First-principles data

| Crystal | Space group | Theory | Remark | Volume [Å³ per atom] | measured |
|---|---|---|---|---|---|
| alpha-ThC<sub>2</sub> | - | GGA-PBEsol | - | 15.1 | volume 14.69 Å³/atom (diffraction) |
| K<sub>3</sub>B<sub>6</sub>O<sub>10</sub>Cl | R3m | rev-vdW-DF2 | - | 13.0 | volume 12.91 Å³/atom (293 K, diffraction) |
| half-Heusler FeNbSb | - | r2SCAN+D3 | - | 17.1 | - |
| ZnDyCsTe<sub>3</sub> | Cmcm | r²SCAN | - | 36.7 | volume 35.46 Å³/atom (153 K, diffraction) |
| orthorhombic PdS<sub>2</sub> | - | optB86b-vdW | - | 19.1 | volume 18.99 Å³/atom (diffraction) |
| In<sub>2</sub>Li<sub>2</sub>GeS<sub>6</sub> | Cc | GGA-PBE | - | 23.7 | volume 22.29 Å³/atom (296 K, diffraction) |
| AlPd<sub>2</sub> | Pnma | r2SCANh | - | 14.2 | - |
| CsGeI<sub>3</sub> | R3m | GGA-PBEsol | - | 40.5 | volume 42.79 Å³/atom (293 K, diffraction) |
| CoPS3 | C2/m | HSEsol | - | 19.5 | - |
| AlB2-type YB<sub>2</sub> | - | vdW-DF-cx | - | 12.0 | volume 11.98 Å³/atom (diffraction) |
| ZnGdCsTe<sub>3</sub> | Cmcm | DFT-LDA | - | 33.6 | volume 35.98 Å³/atom (153 K, diffraction) |
| 2-MnP<sub>4</sub> | - | BLYP | - | 15.6 | volume 14.61 Å³/atom (diffraction) |
| In<sub>2</sub>Zn<sub>2</sub>S<sub>5</sub> | R3m | rev-vdW-DF2 | - | 22.2 | volume 22.00 Å³/atom (diffraction) |
| beta-MnS | F-43m | revTPSS | - | 20.6 | volume 21.95 Å³/atom (diffraction) |
| NaFeO2 | Pna21 | revPBE+D3 | - | 13.6 | volume 13.60 Å³/atom (diffraction) |
| half-Heusler HfCoSb | F-43m | optB88-vdW | - | 18.5 | - |
| MoF5 | C2/m | PET-OMATPES (a learned potential that was trained on r2SCAN), at its own relaxed structure and not DFT's | - | 13.6 | volume 14.65 Å³/atom (diffraction) |
| chalcopyrite-type SnZnSb<sub>2</sub> | - | PBE0 | - | 31.6 | - |
| Tl2Cd2(SO4)3 | P213 | HSEsol | - | 14.7 | volume 14.89 Å³/atom (295 K, diffraction) |
| stannite SnCoCu<sub>2</sub>S<sub>4</sub> | - | r2SCAN+D4 | - | 19.1 | volume 19.63 Å³/atom (diffraction) |
| orthorhombic PdTi martensite | - | GGA-PBEsol | - | 15.1 | PdTi (Pm-3m): volume 16.08 Å³/atom (diffraction) |
| FeB-type PtY | Pnma | BEEF-vdW | - | 22.6 | - |
| tetragonal TlSe | I4/mcm | revPBE | - | 32.5 | volume 28.02 Å³/atom (diffraction) |
| 1T-TiS<sub>2</sub> | - | r²SCAN | - | 20.3 | volume 19.14 Å³/atom (diffraction) |
| C15 Co<sub>2</sub>Zr | Fd-3m | vdW-DF3-opt2 | - | 13.3 | volume 13.89 Å³/atom (diffraction) |
| GdAgGe | P-62m | PBE0 | - | 21.3 | volume 20.92 Å³/atom (diffraction) |
| CuRb<sub>2</sub>Cl<sub>4</sub> | Cmce | GGA-PBE | - | 30.2 | volume 28.70 Å³/atom (diffraction) |
| ZnNa<sub>2</sub>Ge<sub>2</sub>S<sub>6</sub> | Cc | r2SCAN-L | - | 23.1 | volume 22.68 Å³/atom (293 K, diffraction) |
| AlB2-type ScB<sub>2</sub> | - | optB86b-vdW | - | 10.0 | volume 10.08 Å³/atom (diffraction) |
| IrS<sub>2</sub> | Pnma | HSE | - | 16.5 | volume 16.54 Å³/atom (diffraction) |
| Pb<sub>3</sub>B<sub>3</sub>O<sub>10</sub>N | Pnma | revPBE+D3 | D3 may have made this false | 13.9 | volume 13.46 Å³/atom (293 K, diffraction) |
| ilmenite TiFeO<sub>3</sub> | - | HSE06+D3 | D3 may have made this false | 10.3 | volume 10.53 Å³/atom (diffraction) |